Computed values

According to GGA-PBEsol, CaMgS2 in Fd-3m has a mass per unit volume of 2.699 g/cm3, a mean distance to the closest neighbouring atom of 2.670 Å and a unit-cell edge length a of 10.82 Å.

According to GGA-PBE, ordered Ba0.5Ca0.5SnO3 in Imm2 has a mass per unit volume of 6.085 g/cm3, a mean distance to the closest neighbouring atom of 2.179 Å, a unit-cell edge length a of 5.858 Å, a unit-cell parameter b of 8.177 Å, a c-axis lattice parameter of 5.820 Å and an average of the 6 shortest interatomic distances from the Sn site of 2.102 Å.

According to GGA-PBEsol, CaSi2 in Pnma has a mass per unit volume of 2.473 g/cm3, a mean distance to the closest neighbouring atom of 2.612 Å, a unit-cell edge length a of 8.129 Å, a unit-cell parameter b of 6.061 Å, a c-axis lattice parameter of 10.49 Å and a mean distance between the Ca site and its first-shell neighbors of 3.135 Å. Experimentally, CaSi2 (C12, R-3m) has a density of 2.5 g/cm³.

According to GGA-PBEsol, niobium(IV) oxide in Pbcn has a mass per unit volume of 5.949 g/cm3, a mean distance to the closest neighbouring atom of 1.965 Å, a unit-cell edge length a of 4.845 Å, a unit-cell parameter b of 5.645 Å, a c-axis lattice parameter of 5.099 Å and an average of the 6 shortest interatomic distances from the Nb site of 2.046 Å. Measurements on NbO2 (tetragonal, I41/a) find a density of 5.9 g/cm³ (theoretical density).

At the GGA-PBEsol level, NaCl-type barium monosulfide shows a mass per unit volume of 4.434 g/cm3, a mean distance to the closest neighbouring atom of 3.166 Å, a unit-cell edge length a of 6.331 Å and an average of the 6 shortest interatomic distances from the Ba site of 3.166 Å. When it is measured, the density is 4.25 g/cm³ (cubic, 298 K) and a = 6.37 Å (rocksalt, 298 K).

At the rev-vdW-DF2 level, HfSSe in P3m1 shows a mass per unit volume of 6.850 g/cm3, a mean distance to the closest neighbouring atom of 2.586 Å, a unit-cell edge length a of 3.673 Å, a c-axis lattice parameter of 6.007 Å and an average of the 6 shortest interatomic distances from the Hf site of 2.608 Å.

According to PBE+D3(BJ), W3ReS8 in Pmm2 has a mass per unit volume of 7.944 g/cm3, a mean distance to the closest neighbouring atom of 2.398 Å, a unit-cell edge length a of 3.144 Å, a unit-cell parameter b of 12.11 Å, a c-axis lattice parameter of 5.458 Å and an average of the 6 shortest interatomic distances from the W site of 2.409 Å.

At the rev-vdW-DF2 level, ZrMoSeTe3 in P3m1 shows a mass per unit volume of 6.804 g/cm3, a mean distance to the closest neighbouring atom of 2.752 Å, a unit-cell edge length a of 3.661 Å, a c-axis lattice parameter of 13.64 Å and an average of the 6 shortest interatomic distances from the Zr site of 2.789 Å.

At the GGA-PBE level, wurtzite Si0.5Ge0.5 in P63mc shows a mass per unit volume of 3.812 g/cm3, a mean distance to the closest neighbouring atom of 2.420 Å, a unit-cell edge length a of 3.944 Å, a c-axis lattice parameter of 6.513 Å and a shortest distance between silicon and a neighbouring atom of 2.420 Å.

At the GGA-PBE level, IrCoSi2 in P21 shows a mass per unit volume of 10.37 g/cm3, a mean distance to the closest neighbouring atom of 2.373 Å, a unit-cell edge length a of 4.599 Å, a unit-cell parameter b of 4.631 Å, a c-axis lattice parameter of 4.623 Å and a conventional unit-cell parameter β of 90.08 deg.

At the rev-vdW-DF2 level, In2PCl in P-6m2 (under an applied pressure of 8 GPa) shows a mass per unit volume of 5.812 g/cm3, a mean distance to the closest neighbouring atom of 2.695 Å, a shortest In–X distance (X in the first shell) of 2.632 Å, a d_max from In to its first coordination shell of 2.759 Å and a relative volume variation of -37.38 %.

At the GGA-PBEsol level, Pb2HfRuO6 in I4mm shows a mass per unit volume of 10.11 g/cm3, a mean distance to the closest neighbouring atom of 2.113 Å, a unit-cell edge length a of 5.684 Å, a c-axis lattice parameter of 8.030 Å and an average of the 6 shortest interatomic distances from the Ru site of 1.967 Å.

According to GGA-PBEsol, spinel MgGa2O4 in Fd-3m (-1% biaxial strain in the (001) plane) has a mass per unit volume of 5.210 g/cm3, a mean distance to the closest neighbouring atom of 1.973 Å, a shortest O–X distance (X in the first shell) of 1.966 Å, a d_max from O to its first coordination shell of 2.012 Å and an ε⊥ (normal to the (001) plane) of 1.228 %. In the lab, unstrained MgGa2O4 (spinel, Fd-3m) shows a density of 5.317 g/cm³ (single crystal, X-ray density).

At the GGA-PBEsol level, ruthenia in I41/amd shows a mass per unit volume of 6.220 g/cm3, a mean distance to the closest neighbouring atom of 1.961 Å, a unit-cell edge length a of 3.808 Å, a c-axis lattice parameter of 9.799 Å and a shortest distance between ruthenium and a neighbouring atom of 1.961 Å. When RuO2 (rutile, P42/mnm) is measured, the density is 6.97 g/cm³.

According to r²SCAN, ordered Ba0.5Sr0.5TiO3 in Amm2 has a mass per unit volume of 5.554 g/cm3, a mean distance to the closest neighbouring atom of 2.079 Å, a unit-cell edge length a of 7.891 Å, a unit-cell parameter b of 5.613 Å, a c-axis lattice parameter of 5.625 Å and an average of the 5 shortest interatomic distances from the Sr site of 2.711 Å.

At the GGA-PBEsol level, Be12Cr in I4/mmm shows a mass per unit volume of 2.525 g/cm3, a mean distance to the closest neighbouring atom of 2.134 Å, a unit-cell edge length a of 7.169 Å, a c-axis lattice parameter of 4.099 Å and an average of the 20 shortest interatomic distances from the Cr site of 2.611 Å. In experiments on it, the density is 2.43 g/cm³ (298 K) and a = 7.234, c = 4.176 Å (ThMn12 type).

At the GGA-PBE level, Cu2InAlSe4 in P-3m1 shows a mass per unit volume of 4.856 g/cm3, a mean distance to the closest neighbouring atom of 2.375 Å, a unit-cell edge length a of 3.956 Å, a c-axis lattice parameter of 14.75 Å and a mean distance between the Se site and its first-shell neighbors of 2.489 Å.

According to r²SCAN, WMo2N3 in C2/m (ordered C2/m structure with 50% unlike-atom pairs) has a mass per unit volume of 11.52 g/cm3, a mean distance to the closest neighbouring atom of 2.169 Å, a unit-cell edge length a of 12.46 Å, a unit-cell parameter b of 2.844 Å, a c-axis lattice parameter of 7.558 Å and a conventional unit-cell parameter β of 115.8 deg.

At the r²SCAN level, Hg6SeSTe4 in C222 shows a mass per unit volume of 7.678 g/cm3, a mean distance to the closest neighbouring atom of 2.732 Å, a unit-cell edge length a of 6.426 Å, a unit-cell parameter b of 19.11 Å, a c-axis lattice parameter of 6.428 Å and an average of the 4 shortest interatomic distances from the Hg site of 2.777 Å.

According to r²SCAN, Tl2SnCl6 in Fm-3m (-2.4% biaxial strain in the (001) plane) has a mass per unit volume of 5.004 g/cm3, a mean distance to the closest neighbouring atom of 2.666 Å, a shortest Cl–X distance (X in the first shell) of 2.431 Å, a d_max from Cl to its first coordination shell of 2.459 Å and an ε⊥ (normal to the (001) plane) of 2.480 %.

At the GGA-PBEsol level, TiNbRu2 in P4/mmm shows a mass per unit volume of 9.659 g/cm3, a mean distance to the closest neighbouring atom of 2.651 Å, a unit-cell edge length a of 3.057 Å, a c-axis lattice parameter of 6.310 Å and an average of the 14 shortest interatomic distances from the Nb site of 2.883 Å.

According to GGA-PBEsol, HMnO2 in Pnma (started as Pmc21) (remark: not the ground state) has a mass per unit volume of 4.244 g/cm3, a mean distance to the closest neighbouring atom of 1.376 Å, a unit-cell edge length a of 10.56 Å, a unit-cell parameter b of 2.882 Å, a c-axis lattice parameter of 4.524 Å and a shortest distance between manganese and a neighbouring atom of 1.907 Å. In the lab, it shows a density of 4.2 g/cm³ (groutite, given as specific gravity) and a = 10.667, b = 2.871, c = 4.554 Å (diffraction, on the paper's own axes).

At the GGA-PBEsol level, LaSbFe2O6 in R32 shows a mass per unit volume of 7.044 g/cm3, a mean distance to the closest neighbouring atom of 2.017 Å, a unit-cell edge length a of 5.432 Å, a c-axis lattice parameter of 12.96 Å and an average of the 3 shortest interatomic distances from the Sb site of 2.278 Å.

According to GGA-PBE, quartz-type boron orthophosphate in P3121 has a mass per unit volume of 2.927 g/cm3, a mean distance to the closest neighbouring atom of 1.483 Å, a unit-cell edge length a of 4.547 Å, a c-axis lattice parameter of 10.06 Å and an average of the 4 shortest interatomic distances from the B site of 1.473 Å. Measurements on BPO4 (P3121) find a density of 3.069 g/cm³ (quartz type, X-ray density) and a = 4.47, c = 9.926 Å (quartz type, single crystal, rotating crystal and Weissenberg).

According to PBE+D3(BJ), ordered ZrSe1.5S0.5 in Cm has a mass per unit volume of 5.257 g/cm3, a mean distance to the closest neighbouring atom of 2.618 Å, a unit-cell edge length a of 13.58 Å, a unit-cell parameter b of 3.711 Å, a c-axis lattice parameter of 6.425 Å and a conventional unit-cell parameter β of 118.2 deg.

According to GGA-PBE, Hf2TiO6 in P-3m1 has a mass per unit volume of 8.876 g/cm3, a mean distance to the closest neighbouring atom of 2.126 Å, a unit-cell edge length a of 3.552 Å, a c-axis lattice parameter of 8.573 Å and an average of the 8 shortest interatomic distances from the Ti site of 2.122 Å.

At the GGA-PBEsol level, cubic SrTiO3 in Pm-3m (+1% biaxial strain in the (001) plane) shows a mass per unit volume of 5.080 g/cm3, a mean distance to the closest neighbouring atom of 2.114 Å, a shortest Ti–X distance (X in the first shell) of 1.937 Å, a d_max from Ti to its first coordination shell of 1.967 Å and an ε⊥ (normal to the (001) plane) of -0.573 %. In experiments on unstrained SrTiO3 (Pm-3m), the density is 5.123 g/cm³ (298 K).

At the GGA-PBEsol level, BaSr2Hf3O9 in P4/mmm shows a mass per unit volume of 7.894 g/cm3, a mean distance to the closest neighbouring atom of 2.219 Å, a unit-cell edge length a of 4.113 Å, a c-axis lattice parameter of 12.34 Å and an average of the 6 shortest interatomic distances from the Hf site of 2.056 Å.

At the r²SCAN level, Ge3C in R3m shows a mass per unit volume of 5.535 g/cm3, a mean distance to the closest neighbouring atom of 2.124 Å, a unit-cell edge length a of 3.629 Å, a c-axis lattice parameter of 18.15 Å and an average of the 4 shortest interatomic distances from the C site of 2.131 Å.

According to GGA-PBE, face-centered cubic molybdenum has a mass per unit volume of 9.968 g/cm3, a mean distance to the closest neighbouring atom of 2.827 Å, a unit-cell edge length a of 3.999 Å and an average of the 12 shortest interatomic distances from the Mo site of 2.827 Å. In the lab, Mo (bcc, Im-3m) shows a density of 10.22 g/cm³ (293 K).

According to GGA-PBE, Ga2NP in P3m1 has a mass per unit volume of 4.743 g/cm3, a mean distance to the closest neighbouring atom of 2.090 Å, a unit-cell edge length a of 3.554 Å, a c-axis lattice parameter of 5.901 Å and a mean distance between the Ga site and its first-shell neighbors of 2.089 Å.

According to GGA-PBEsol, Na2TaNbO6 in Pmm2 has a mass per unit volume of 5.600 g/cm3, a mean distance to the closest neighbouring atom of 2.063 Å, a unit-cell edge length a of 3.933 Å, a unit-cell parameter b of 7.866 Å, a c-axis lattice parameter of 3.986 Å and an average of the 12 shortest interatomic distances from the Na site of 2.801 Å.